Simulation summary

We ran rev-vdW-DF2 on 1T-HfTe$_{2}$ (-2.4% (0001) biaxial strain) and found that its cell volume per atom is 28.9 Å³/atom.
When Mo5S6 (space group P-31c) is calculated with PET-OMat-S (machine-learned potential), the cell volume per atom is 15.5 Å³/atom.
When GaAl$_{3}$As$_{4}$ (space group No. 160) (-3% (0001) biaxial strain) is calculated with DFT (PBEsol), the cell volume per atom is 21.9 Å³/atom.
When Pb4ZnS4Se (space group R3m) is calculated with SevenNet-0 (machine-learned potential), the cell volume per atom is 32.3 Å³/atom.
We ran DFT (PBEsol) on Hf4NiP (space group P4/mcc) and found that its cell volume per atom is 17.4 Å³/atom.
Measurements on unstrained Ba2Nb5O9 (P4/mmm) find a volume of 13.29 Å³/atom (diffraction). We ran HSE06 hybrid DFT on Ba2Nb5O9 (space group P4/mmm) (+1.5% biaxial strain in the (100) plane) and found that its cell volume per atom is 13.5 Å³/atom.
We ran DFT (PBEsol) on RbMgAuTe$_{2}$ (space group No. 119) and found that its cell volume per atom is 30.0 Å³/atom.
When Ta$_{5}$C$_{3}$P$_{2}$ (space group No. 166) (uniaxial [0001] strain of -1.5%) is calculated with r2SCAN meta-GGA, the cell volume per atom is 12.8 Å³/atom.
When Cs$_{4}$RbCuSb$_{2}$ (space group No. 166) is calculated with HSE06 hybrid DFT, the cell volume per atom is 44.8 Å³/atom.
We ran rVV10 on Hf$_{2}$S$_{3}$Se (space group No. 160) and found that its cell volume per atom is 23.3 Å³/atom.
We ran rVV10 on TiSnTaS$_{6}$ (space group No. 146) (+1.6% (0001) biaxial strain) and found that its cell volume per atom is 22.5 Å³/atom.
When Ta$_{4}$AlW$_{5}$ (space group No. 123) (-2.4% (100) biaxial strain) is calculated with HSE06 hybrid DFT, the cell volume per atom is 16.1 Å³/atom.
We ran r2SCAN meta-GGA on SnPb$_{5}$S$_{2}$Se$_{4}$ (space group No. 12) and found that its cell volume per atom is 28.1 Å³/atom.
In experiments on unstrained In2Si2O7 (C2/m), the volume is 11.89 Å³/atom (300 K, diffraction). We ran r2SCAN meta-GGA on In2Si2O7 (space group C2/m) (-0.8% uniaxial strain along [001]) and found that its cell volume per atom is 12.0 Å³/atom.
We ran PET-OMat-S (machine-learned potential) on Ni$_{2}$AuSn (space group No. 216) and found that its cell volume per atom is 15.2 Å³/atom.
We ran PET-OMat-S (machine-learned potential) on In$_{2}$Al$_{5}$As$_{4}$Sb$_{3}$ (space group No. 160) (uniaxial [0001] strain of +1.5%) and found that its cell volume per atom is 28.1 Å³/atom.
We ran r2SCAN meta-GGA on InAlB$_{2}$As$_{4}$ (space group No. 121) and found that its cell volume per atom is 19.2 Å³/atom.
When TiMo$_{2}$S$_{2}$Se$_{4}$ (space group No. 156) is calculated with rev-vdW-DF2, the cell volume per atom is 20.5 Å³/atom.
In experiments on unstrained C4H8I4Sn (P-421c), the volume is 19.25 Å³/atom (298 K, diffraction). When C$_{4}$H$_{8}$I$_{4}$Sn (space group No. 114) (+0.5% (110) biaxial strain) is calculated with r2SCAN+D3(BJ), the cell volume per atom is 18.8 Å³/atom.
When CaCd$_{2}$O$_{3}$ (space group No. 65) is calculated with HSE06 hybrid DFT, the cell volume per atom is 15.2 Å³/atom.
When AgGaSe2 (I-42d) is measured, the volume is 24.42 Å³/atom (diffraction). When AgGaSe2 (space group Pmn21) is calculated with MACE-MPA-0 (machine-learned potential), the cell volume per atom is 26.4 Å³/atom.
When CS$_{2}$ (space group No. 64) (-0.8% (001) biaxial strain) is calculated with HSE06+D3, the cell volume per atom is 29.4 Å³/atom.
We ran r2SCAN meta-GGA on TiCo$_{2}$As$_{2}$ (space group No. 164) (uniaxial [1$\bar{1}$00] strain of +0.5%) and found that its cell volume per atom is 14.5 Å³/atom.
When MgScTi$_{4}$Ni$_{6}$ (space group No. 139) (uniaxial [110] strain of -2.4%) is calculated with DFT (PBEsol), the cell volume per atom is 13.6 Å³/atom.
We ran DFT (PBEsol) on Be$_{4}$FeSi (space group No. 216) and found that its cell volume per atom is 8.3 Å³/atom.
We ran DFT (PBEsol) on CdZn6Se7 (space group R3m) (+1.5% biaxial strain in the (0001) plane) and found that its cell volume per atom is 23.6 Å³/atom.
We ran r2SCAN meta-GGA on La$_{2}$TiZnAs$_{2}$O$_{2}$ (space group No. 115) (uniaxial [100] strain of +0.75%) and found that its cell volume per atom is 19.3 Å³/atom.
When Ag$_{2}$CuGa$_{2}$ (space group No. 107) is calculated with r2SCAN+rVV10, the cell volume per atom is 15.5 Å³/atom.
We ran PET-OMat-S (machine-learned potential) on In$_{3}$GaS$_{4}$Te$_{2}$ (space group No. 8) and found that its cell volume per atom is 30.9 Å³/atom.
When Mn5S6 (space group P-31c) is calculated with DFT (PBEsol) (remark: not the ground state), the cell volume per atom is 13.5 Å³/atom.
We ran PET-MAD-S 1.6 (machine-learned potential) on CuAgGa$_{4}$As$_{2}$Te$_{4}$ (space group No. 21) and found that its cell volume per atom is 26.9 Å³/atom.
We ran WC on Sc$_{4}$AuCu$_{2}$Zn (space group No. 166) and found that its cell volume per atom is 17.6 Å³/atom.